bcc W, +1% uniaxial strain along [111], other dimensions held / optB86b-vdW / DOS near E_F (about ±0.2 eV): 0.463 states/eV per atom / mean magnitude of the group velocity on the Fermi surface: 8.128 10⁵ m/s / ħω_p (directional average): 7.628 eV / Drude ħω_p (ab-plane component): 7.628 eV / c-axis Drude plasma frequency: 7.628 eV / (ρλ)_avg over directions: 8.232 10⁻¹⁶ Ω m²; vs experiment: W (Im-3m): product of resistivity and mean free path 10.1 10⁻¹⁶ Ω m² (film, by Fuchs' model, Fuchs-Sondheimer fit of resistivity against thickness); unstrained W (Im-3m): plasma energy 6.2 eV (295 K, Drude fit), plasma energy 7 eV (infrared surface-wave interferometry)
Al1 Mo1 Nb2 in Ama2, No. 40 / hybrid DFT (HSE06) / DOS near E_F (about ±0.2 eV): 0.916 states/eV per atom
Sc1 Si1 Zn2 in P4/mmm, No. 123 / DFT (r2SCAN) / DOS near E_F (about ±0.2 eV): 0.251 states/eV per atom / mean magnitude of the group velocity on the Fermi surface: 8.926 10⁵ m/s / ħω_p (directional average): 5.967 eV / Drude ħω_p (ab-plane component): 6.338 eV / c-axis Drude plasma frequency: 5.146 eV / (ρλ)_avg over directions: 13.28 10⁻¹⁶ Ω m²
Cu3 Si1 in Pm-3m, No. 221, on the lattice of Cu3Ge / DFT-PBEsol / DOS near E_F (about ±0.2 eV): 0.311 states/eV per atom / mean magnitude of the group velocity on the Fermi surface: 9.411 10⁵ m/s
C4 Mo1 Ta1 V2 in Pmm2, No. 25 / DFT-PBEsol / DOS near E_F (about ±0.2 eV): 0.477 states/eV per atom / modulus of rigidity (Hill average): 217.2 GPa / Young's modulus (Voigt–Reuss–Hill average): 535.3 GPa / Poisson's ratio (Voigt–Reuss–Hill average): 0.232 / longitudinal sound velocity v_l (polycrystalline): 8.259 km s⁻¹ / shear sound speed (polycrystalline): 4.879 km s⁻¹
Al2 F4 V1 in I4/mmm, No. 139, on the lattice of VTl2F4 / DFT (LDA) / DOS near E_F (about ±0.2 eV): 0.597 states/eV per atom / spin polarization near E_F: 75.92 % / max. atomic spin moment m_s: 1.982 μB
Hf2PdSi2 in Immm / vdW-DF2 / DOS near E_F (about ±0.2 eV): 0.622 states/eV per atom
Ir1 Mo1 in P4/mmm, No. 123 / DFT (LDA) / DOS near E_F (about ±0.2 eV): 0.520 states/eV per atom / mean magnitude of the group velocity on the Fermi surface: 7.361 10⁵ m/s / ħω_p (directional average): 7.713 eV / Drude ħω_p (ab-plane component): 7.950 eV / c-axis Drude plasma frequency: 7.215 eV / (ρλ)_avg over directions: 7.209 10⁻¹⁶ Ω m²
Mo1 Nb1 Ni1 Ta1 in F-43m, No. 216, on the lattice of TaNbMoRh / hybrid DFT (HSE06) / DOS near E_F (about ±0.2 eV): 0.317 states/eV per atom / spin polarization near E_F: 0.93 % / max. atomic spin moment m_s: 1.172 μB
Cl2 Fe2 O1 S2 Sr2 in I4/mmm, No. 139, -2% uniaxial strain along [001] / DFT (r2SCAN) / DOS near E_F (about ±0.2 eV): 0.349 states/eV per atom / spin polarization near E_F: -97.34 % / max. atomic spin moment m_s: 3.505 μB / E(ε) − E(0): 2.145 meV per atom / uniaxial stress (tension positive): -1.796 GPa
Ta2Si3C4Ge in I-4m2, -3% biaxial strain in the (110) plane / MS2 / DOS near E_F (about ±0.2 eV): 0.531 states/eV per atom
tetragonal SrCuO2 / vdW-DF-cx / DOS near E_F (about ±0.2 eV): 0.185 states/eV per atom / mean magnitude of the group velocity on the Fermi surface: 6.587 10⁵ m/s
IrAl5 in Pmmm / DFT-PBEsol / DOS near E_F (about ±0.2 eV): 0.372 states/eV per atom
Ir6SiGe in I-42m, +2.25% uniaxial strain along [001], other dimensions held / r²SCAN+SOC / DOS near E_F (about ±0.2 eV): 0.554 states/eV per atom / E(ε) − E(0): 10.76 meV per atom / uniaxial stress (tension positive): 10.60 GPa
TiMo3 in Immm / DFT-PBEsol / DOS near E_F (about ±0.2 eV): 0.648 states/eV per atom / mean magnitude of the group velocity on the Fermi surface: 5.190 10⁵ m/s / ħω_p (directional average): 6.436 eV / (ρλ)_avg over directions: 7.925 10⁻¹⁶ Ω m²
Au3 Ge1 Sr2 in R-3m, No. 166, +0.75% biaxial strain in the (0001) plane / r²SCAN-L / DOS near E_F (about ±0.2 eV): 0.413 states/eV per atom / E(ε) − E(0): 0.632 meV per atom / mean in-plane stress σ_∥ (positive = tensile): 0.800 GPa
RhCu2 in I4/mmm / DFT (LDA) / DOS near E_F (about ±0.2 eV): 1.033 states/eV per atom / mean magnitude of the group velocity on the Fermi surface: 3.262 10⁵ m/s / ħω_p (directional average): 6.037 eV / Drude ħω_p (ab-plane component): 6.726 eV / c-axis Drude plasma frequency: 4.341 eV / (ρλ)_avg over directions: 6.721 10⁻¹⁶ Ω m²
HfSeTe in P3m1 / MS2 / DOS near E_F (about ±0.2 eV): 0.146 states/eV per atom
In1 Mg1 Sc2 in Fm-3m, No. 225 / BLYP / DOS near E_F (about ±0.2 eV): 0.929 states/eV per atom / mean magnitude of the group velocity on the Fermi surface: 2.197 10⁵ m/s
PtPdIn in C2/m, +5.4% shear strain between [010] and [001] / r²SCAN+SOC / DOS near E_F (about ±0.2 eV): 0.334 states/eV per atom / E(ε) − E(0): 9.534 meV per atom / shear component of the stress tensor: 3.407 GPa
Ga2 Mg1 Ti1 in P4/mmm, No. 123, +1.6% uniaxial strain along [001] / hybrid DFT (HSE06) / DOS near E_F (about ±0.2 eV): 0.278 states/eV per atom / mean magnitude of the group velocity on the Fermi surface: 6.916 10⁵ m/s / E(ε) − E(0): 1.834 meV per atom / uniaxial stress (tension positive): 2.276 GPa
Au3 Li1 Y4 in P4/mmm, No. 123, +1.2% biaxial strain in the (001) plane / hybrid DFT (HSE06) / DOS near E_F (about ±0.2 eV): 0.486 states/eV per atom / E(ε) − E(0): 3.044 meV per atom / mean in-plane stress σ_∥ (positive = tensile): 1.605 GPa
Al2 Cu1 Ni4 Zn1 in Cmmm, No. 65 / vdW-DF-cx / DOS near E_F (about ±0.2 eV): 0.354 states/eV per atom
Rh1 Ti3 in Cmcm, No. 63 / DFT (r2SCAN) / DOS near E_F (about ±0.2 eV): 0.841 states/eV per atom